Computed values

Calculations on CsFeTiO4 [P321] with r2SCAN+U yield a volume of 19.4 Å³/atom.
With r2SCAN, we obtain for RbLiLu2Te4 [R-3m] a net moment of 0.00 μB/atom.
With vdW-DF-cx, we obtain for LiPt2Se3 [P-3m1] a density of 8.69 g/cm³.
Calculations on Be6O3(BO3)2 [C2/c] with r2SCAN yield an energy of formation of -2.76 eV/atom.
Calculations on AgCdGaSe3 [C222_1] with r2SCAN yield a density of 5.58 g/cm³, an energy above competing phases of 6 meV/atom and a cohesive energy of 3.00 eV/atom.
Calculations on Sr2N3 [Cc] (spin-unpolarized) with r2SCAN yield a volume of 17.3 Å³/atom.
With r2SCAN+rVV10, we obtain for NaPt2BeAs [I4/mmm] a volume of 15.8 Å³/atom.
With r2SCAN, we obtain for W9H11 [R-3m] a shear modulus of 159 GPa and a Young's modulus of 401 GPa.
With r2SCAN, we obtain for V4SnTe [I4mm] a largest atomic moment of 1.80 μB, a magnetisation of 0.00 T and a size of the spin polarisation at Fermi level of 0.0 %.
With PBE, we obtain for Sc8Ru4Rh3 [Pm-3m] an energy of formation of -0.70 eV/atom.
With r2SCAN+U, we obtain for Ni9O10 [C2/m] (remark: the magnetic order is undecided) a largest atomic moment of 1.67 μB, a magnetisation of 0.00 T, a size of the spin polarisation at Fermi level of 100 % and a lead of parallel spins over the best other order of -63 meV per magnetic atom.
Calculations on GeO2 [I4_1/amd] with HSE06 yield a net moment of 0.00 μB/atom.
With PBE, we obtain for FeCo3AlSi [Immm] a density of 7.05 g/cm³, an energy above competing phases of 4 meV/atom, a cohesive energy of 5.10 eV/atom and a states at Fermi level of 0.24 per eV per atom.
Calculations on AgAuBr3Cl [Cc] with r2SCAN+rVV10 yield an energy of formation of -0.32 eV/atom.
Calculations on SrP2O3N2 [Pmn2_1] with PBE yield an energy of formation of -1.81 eV/atom.
With r2SCAN, we obtain for (H3O)CoBr3 [P21] a volume of 20.7 Å³/atom.
With r2SCAN, we obtain for Rb2PtF6 [P-3m1] an energy of formation of -2.39 eV/atom.
With r2SCAN, harmonic, we obtain for LaAlF6 [R-3m] a lowest optical phonon at Γ (negative if imaginary) by r2SCAN of -50 cm⁻¹, a highest phonon at Γ without the LO shift by r2SCAN of 619 cm⁻¹, a lowest phonon among the waves that double the cell (negative if imaginary) by r2SCAN of 79 cm⁻¹, a most imaginary phonon (negative, or 0 if there is none) by r2SCAN of -50 cm⁻¹ and a top of the phonon spectrum by r2SCAN of 717 cm⁻¹.
Calculations on CoGeO3 [Fdd2] with r2SCAN+U yield an energy of formation of -1.46 eV/atom.
With r2SCAN, we obtain for Mn6ZnGaC2 [Fm-3m] an energy of formation of -0.15 eV/atom.
Calculations on CdMn3FeTaO8 [R3m] with r2SCAN yield a volume of 12.2 Å³/atom.
With r2SCAN+U, we obtain for Na3Cu3Mn2O10 [Cm] a volume of 11.2 Å³/atom.
Calculations on Zr5Al3 [I4/mmm] with r2SCAN yield an energy of formation of -0.40 eV/atom. As measured, Zr5Al3 (I4/mcm) has a formation enthalpy of -384 kJ/mol (Knudsen effusion).
Calculations on olivine LiFePO4 with r2SCAN+U yield a density of 3.60 g/cm³. Experiment gives LiFePO4 (Pnma) a density of 3.6 g/cm³ (olivine, theoretical density).